Compound	Space group	System	observed	Theory	Cell volume per atom [Å³/atom]
BaGe4O9	P321	(11-20)-plane biaxial strain: +1.6%	unstrained BaGe4O9 (P3): volume = 13.17 Å³/atom (diffraction)	PBEsol	13.5